Simulation summary

* Co2N in Cmmm: r2SCAN meta-GGA mean atomic volume 9 Å^3/atom; vs observed: Co2N (Pnnm): volume = 9.52 Å³/atom (diffraction)
* MnIr in P63/mmc: r2SCAN meta-GGA computed energy gap 0.0 eV
* CuTiO2(TeO3) in P21/c: r2SCAN+rVV10 formation enthalpy -1.8 eV atom⁻¹
* La2O6PdSi in P21/c: r2SCAN+rVV10 formation enthalpy -3.0 eV atom⁻¹
* WTc4 in I4/m, (121) surface: r2SCAN meta-GGA WF 4.9 eV
* NiS in F-43m: r2SCAN+rVV10 mean atomic volume 15 Å^3/atom; vs observed: NiS (R3m): volume = 14.02 Å³/atom (diffraction)
* AuCuSe in Pnma: r2SCAN+rVV10 net magnetization 0.0 μ_B/atom
* Co3Cu2O4 in Pc: r2SCAN+U net magnetization 0.0 μ_B/atom
* GeSe5V2 in P-1: r2SCAN+rVV10 maximum local magnetic moment 1.92 Bohr magnetons, μ0M 0.27 T, abs((N_↑ − N_↓)/(N_↑ + N_↓)) at EF 99 %, energy of the lowest non-ferromagnetic order relative to the ferromagnetic state 10 meV per magnetic atom
* BGa6 in R-3m: r2SCAN meta-GGA mean atomic volume 16 Å^3/atom
* MnO(OH)·H2O in P1: r2SCAN+U (remark: the magnetic order is undecided) maximum local magnetic moment 3.35 Bohr magnetons, μ0M 0.28 T
* (1-10)-oriented Fe5Mn2 surface in P-1: r2SCAN meta-GGA E_surf 2.3 J m-2
* O6TeW in Imma: HSE06 hybrid DFT computed energy gap 3.8 eV
* Nb6Mn6BeSi4B in P-62m: r2SCAN meta-GGA G 120 GPa, Young's modulus E 285 GPa
* Hg3Cd4Te6I2 in Cm, (100) surface: r2SCAN+rVV10 E_surf 0.3 J m-2
* S2SeTi2 in P21: r2SCAN+rVV10 formation enthalpy -1.6 eV atom⁻¹
* Gd3Lu5O12 in R-3: r2SCAN meta-GGA mean atomic volume 15 Å^3/atom
* Ge3Ir4 in Cmcm: r2SCAN meta-GGA net magnetization 0.0 μ_B/atom
* CSnV2 MAX phase: r2SCAN meta-GGA K0 138 GPa
* C3LuMnVY in Cm: r2SCAN meta-GGA K0 130 GPa
* (10-1)-oriented FeGe4Ni3 surface in Pm: DFT (PBEsol) E_surf 1.8 J m-2
* FeHfMnN3 in Pm: r2SCAN meta-GGA computed energy gap 0.0 eV
* Ge2O6Si in P42/mnm, compare: mixture: RPBE V0 (RPBE) 9.37 Å^3/atom, RPBE enthalpy of formation ΔHf at 0 K -1.691 eV atom⁻¹
* Bi2GeS5 in P-1: r2SCAN+rVV10 mean atomic volume 24 Å^3/atom
* Fe6GaIn7O21 in P63/m: r2SCAN+U energy gain ΔE of the spin-spiral (SS) state vs. the lowest collinear state 4.4 meV per magnetic atom, spin-spiral twist rate q 272 ° per nm, real-space periodicity of the spiral magnetic order 13 Å, deviation from collinearity of the nearest mutually rotated spins in the spin spiral 90 degrees
* BiCsSe2 in R-3m: r2SCAN+rVV10 K0 37 GPa
* (001)-oriented BaO4S surface in I-4: r2SCAN meta-GGA E_surf 0.5 J m-2
* Ca3Sb in Pm-3m: r2SCAN meta-GGA formation enthalpy -0.6 eV atom⁻¹
* AgCo2O4 in Pmmn: r2SCAN+U density 6.16 g/cc, energy relative to competing phases 96 meV atom⁻¹
* AgBI4 in I-4, (100) surface: r2SCAN meta-GGA IP 6.3 eV
* B2In3Ti4 in P4/mmm: r2SCAN meta-GGA density 6.54 g/cc, energy relative to competing phases 395 meV atom⁻¹, crystal binding energy relative to isolated atoms 4.42 eV atom⁻¹, electronic density of states at the Fermi level N(EF) 0.55 per eV per atom
* Fe3O7Ta in R-3m: r2SCAN+U+rVV10 density 5.14 g/cc, energy relative to competing phases 189 meV atom⁻¹